First-principles data

Compound & Space group & Functional & Remark & Result & experimental value \\
\hline
tetragonal Ag4Zn2Al & I4/mmm & MACE-MPA-0 (machine-learned potential) & doubtful: it relaxed to a cell whose proportions differ from the given one's by over 8% & V/N 17.8 Å³ per atom & - \\
L12 Ni3Sn & Pm-3m & SCAN+rVV10 & - & V/N 12.3 Å³ per atom & volume = 13.03 Å³/atom (diffraction) \\
hexagonal YZrZn6 & P-6m2 & HISS+SOC & - & calculated electronic band gap 0.00 eV & - \\
YSc2GaO & P4/mmm & DFT (PBEsol) & - & V/N 17.4 Å³ per atom & - \\